Ti2Cu (I4/mmm): theory against experiment

Lattice constant c. Calculations give 10.69 Å with r²SCAN. Measurements give 10.786 Å (MoSi2 type), 10.784 Å (MoSi2 type) and 10.786 Å.